| crystal | symmetry | system | theory | remark | result | experiment |
|---|---|---|---|---|---|---|
| GaLiPtTi | F-43m | - | r2SCAN meta-GGA | - | unit-cell parameter a 6.095 Å; density ρ 9.374 g/cc; mean nearest-neighbour distance 2.639 Å | - |
| monoclinic wolframite-type CuWO4 | P2/c | - | r2SCAN meta-GGA | not the ground state | unit-cell parameter a 4.681 Å; b-axis lattice constant 5.512 Å; c-axis lattice parameter 5.071 Å; density ρ 7.935 g/cc; mean nearest-neighbour distance 1.858 Å; β (conventional cell) 95.16 degrees | CuWO4 (P-1): density 7.5 g/cm³ (298 K) |
| Co3Cu3Pt | R3m | - | DFT (PBEsol) | - | unit-cell parameter a 2.558 Å; c-axis lattice parameter 43.52 Å; density ρ 11.37 g/cc; mean nearest-neighbour distance 2.507 Å | - |
| SrCaMgPAs | Cmc21 | - | HSE06 hybrid DFT | - | unit-cell parameter a 4.309 Å; b-axis lattice constant 16.62 Å; c-axis lattice parameter 7.255 Å; density ρ 3.297 g/cc; mean nearest-neighbour distance 2.757 Å; shortest center-to-vertex distance in the Mg coordination polyhedron 2.552 Å | - |
| Ag2Au8GaIn | C2/m | C2/m configuration | DFT (PBEsol) | - | unit-cell parameter a 8.252 Å; b-axis lattice constant 8.363 Å; c-axis lattice parameter 6.291 Å; density ρ 15.96 g/cc; mean nearest-neighbour distance 2.821 Å | - |
| Ca2CuGe2 | C2/m | - | r2SCAN meta-GGA | - | unit-cell parameter a 10.57 Å; b-axis lattice constant 4.352 Å; c-axis lattice parameter 10.55 Å; density ρ 4.514 g/cc; mean nearest-neighbour distance 2.733 Å; β (conventional cell) 118.8 degrees | - |
| Ca2O4Ru | Cmce | under 8 GPa pressure | r2SCAN meta-GGA | - | unit-cell parameter a 12.39 Å; b-axis lattice constant 5.191 Å; c-axis lattice parameter 5.193 Å; density ρ 4.876 g/cc; mean nearest-neighbour distance 2.042 Å; shortest center-to-vertex distance in the O coordination polyhedron 1.907 Å | - |
| β-KrF2 | P42/mnm | at 8 GPa | HSE06+D3 | - | unit-cell parameter a 4.262 Å; c-axis lattice parameter 5.251 Å; density ρ 4.241 g/cc; mean nearest-neighbour distance 1.853 Å; shortest center-to-vertex distance in the Kr coordination polyhedron 1.853 Å; longest Kr bond length in the first coordination shell 1.853 Å | KrF2 (P42/mnm) at ambient pressure: a = 4.585, c = 5.827 Å (193 K); KrF2 (solid) at ambient pressure: density 3.24 g/cm³ |